Calculated properties

| crystal | space group | system | lab value | theory | remark | result |
|---|---|---|---|---|---|---|
| Cl3NdY | C2/m | temperature: 300, mass of: Cl, mass: 126.9 | - | Boltzmann equation in r2SCAN+rVV10, with Cl's mass set to 126.9 | - | off-diagonal share of the phonon thermal conductivity at room temperature from r2SCAN Boltzmann transport with one atomic species assigned a different mass 4.00 %; four-phonon contribution to the total scattering rate of heat-carrying phonons at room temperature with one element's mass modified (BTE, r2SCAN) 5.7 %; mean free path above which phonons carry half of the heat at room temperature (Boltzmann transport equation, r²SCAN, altered mass for one element) 29.4 nm; κL along a at room temperature (BTE, r2SCAN, one element's mass modified) 1.48 W/m-K; κL along b at room temperature (r2SCAN, phonon BTE, modified mass for one element) 3.45 W/m-K; r²SCAN Boltzmann transport lattice thermal conductivity κ_lat along c at room temperature with an artificial mass for one element 1.39 W/m-K |
| Hg2SSe2Zn | Cmc21 | temperature: 300, mass of: Hg, mass: 112.4 | - | Boltzmann equation in r2SCAN+rVV10, with Hg's mass set to 112.4 | - | mean relative phonon linewidth at room temperature (BTE, r2SCAN, one element's mass changed) 8.40 % |
| GaNaO4Pt | Imma | - | - | r2SCAN meta-GGA | - | net magnetization 0.00 Bohr magnetons per atom |
| Sc2N | Fd-3m | - | - | r2SCAN+rVV10, for the best-conducting or the mean polarisation | above a zero of ε1 at 0.70 eV that is too damped to count | lowest plasmon energy for the electric field along the most conductive direction or averaged over directions 12.27 eV |
| Al2O3 | Pna21 | - | Al2O3 (phase not stated): thermal conductivity = 30 W/(m K) (298 K, bulk) | Boltzmann equation in the hybrid HSE06 | - | proportion of lattice thermal conductivity due to interband phonon tunnelling at room temperature (Boltzmann transport, HSE06) 13.25 %; anisotropy factor κ_lat(max)/κ_lat(min) at room temperature from the BTE with the HSE06 hybrid functional 1.34; HSE06-BTE phonon thermal conductivity at room temperature, minimised over all directions 7.59 W/m-K; average phonon broadening relative to mode frequency at room temperature from the BTE with the HSE06 hybrid functional 1.26 %; average lattice thermal conductivity at room temperature (HSE06) 8.5 W/m-K |
| CaMgSb2 | Pnma | - | - | r2SCAN meta-GGA | - | net magnetization 0.00 Bohr magnetons per atom |
| CaF4Sn | P4/nmm | - | - | r2SCAN meta-GGA | - | formation energy -3.23 eV/atom |
| Sc3SiTe2 | Immm | - | - | r2SCAN+rVV10 | - | net magnetization 0.00 Bohr magnetons per atom |
| Ba2O9V3 | P21 | - | - | r2SCAN+U | - | density 4.54 g/cc; energy above the lowest-energy combination of other phases -1 meV/atom |
| strontium orthoplumbate | Cmce | - | Sr2PbO4 (Pbam): optical gap = 1.75 eV (roughly, at room temperature, by diffuse reflectance, on a powder) | HSE06 hybrid DFT | - | calculated Eg^dir 2.72 eV; density 6.62 g/cc; energy above the lowest-energy combination of other phases 42 meV/atom |
| Pd13Te3 | Fd-3m | - | - | r2SCAN meta-GGA | - | ratio of the second-largest to the largest principal plasma energy 1; flat-surface absorptance averaged over the solar spectrum 38 %; light transmittance τv of a layer of thickness 10 nm under daylight illumination 32 %; localised surface plasmon Q factor (−ε1/ε2) for 800 nm light 0.54; R(800 nm) 65 %; difference in reflectivity between polarization directions at a wavelength of 800 nm 0 points |
| Hf2Ta2Al3 | P6/mmm | (21-30) surface | - | r2SCAN meta-GGA | - | specific surface energy 2.27 J m-2 |
| Sr3Mg2O5 | Immm | - | - | r2SCAN, of the electrons alone, at long wavelengths | - | birefringence 0.119; refractive index (RI) 1.907 |
| NRhZr3 | Cmcm | - | - | r2SCAN, harmonic | - | min ω_opt(Γ) (r2SCAN, < 0 if imaginary) 96 cm^-1; highest zone-centre mode frequency from r²SCAN, neglecting LO–TO splitting 468 cm^-1; lowest phonon frequency at cell-doubling wave vectors from r2SCAN (negative values denote imaginary modes) 36 cm^-1; r2SCAN imaginary soft-mode frequency (most negative value, 0 if none) 0 cm^-1; highest r2SCAN phonon frequency 469 cm^-1; average phonon frequency ⟨ω⟩ calculated with r2SCAN 217 cm^-1 |
| CaN2Zn2 | P-3m1 | - | band gap = 1.8 eV (trigonal P-3m1, powder, 300 K, diffuse reflectance) | HSE06 hybrid DFT | - | calculated Eg^dir 1.89 eV |
| AlCr4Se8 | F-43m | - | - | HSE06 hybrid DFT | - | calculated bandgap energy 0.00 eV |
| Mg2Zn3SeS4 | I-4m2 | - | - | r2SCAN meta-GGA | - | G 27 GPa; elastic modulus (E) 71 GPa |
| CaIn4Rh | Pmma | - | - | r2SCAN meta-GGA | - | product λ⟨ω²⟩ of EPC constant and mean square phonon frequency in r2SCAN, with any SOC correction 36 meV²; α²F-weighted log-average phonon energy from r2SCAN, including any correction for SOC 10.6 meV |
| La4Te3Zn | Cmmm | - | - | r2SCAN meta-GGA | - | hyperbolic bandwidth 0.00 eV; CIELAB chroma 17; L* value 56; a* (CIE 1976 L*a*b*) 17; b* 4; lowest plasma energy ħω_p over all polarisations 1.82 eV |
| Ruddlesden-Popper Ba2O4Zr | I4/mmm | - | - | HSE06, with r2SCAN's spin-orbit correction | - | calculated bandgap of the photodiode absorber 4.60 eV |
| 2H-MoTe2 | P63/mmc | - | - | r2SCAN+rVV10 | - | G 30 GPa; elastic modulus (E) 71 GPa |
| CuSe7SnY3 | P63 | - | - | r2SCAN+rVV10 | - | net magnetization 0.00 Bohr magnetons per atom |
| C2Nb2Ti | C2/c | - | - | r2SCAN meta-GGA | - | formation energy -0.70 eV/atom |
| Sc4Rh7As6 | Im-3m | - | - | r2SCAN meta-GGA | - | mean atomic volume 15.9 Å³/atom |
| Al2Ge3La2 | C2/m | - | - | r2SCAN meta-GGA | - | mean atomic volume 23.9 Å³/atom |
| Ni6Pr12Zn | Im-3 | - | - | r2SCAN, from the optical spectrum | - | Drude plasma energy ħω_p 2.17 eV |
| Co4CuTi3 | R-3m | - | - | r2SCAN meta-GGA | - | formation energy -0.28 eV/atom |
| O6Sn2Zr | P-31m | (11-20) facet | - | r2SCAN meta-GGA | - | specific surface energy 1.36 J m-2 |
| CaO2Y2 | I4/mmm | - | - | DFT (PBEsol) | - | net magnetization 0.00 Bohr magnetons per atom |
| O2PrRb | R-3m | - | - | r2SCAN meta-GGA | - | G 42 GPa; elastic modulus (E) 106 GPa |
| As4CdGa4S | R3m | (11-23) facet | - | r2SCAN+rVV10 | may be polar | specific surface energy 0.95 J m-2 |
| As2PSr | P-1 | - | - | r2SCAN meta-GGA | - | formation energy -0.72 eV/atom |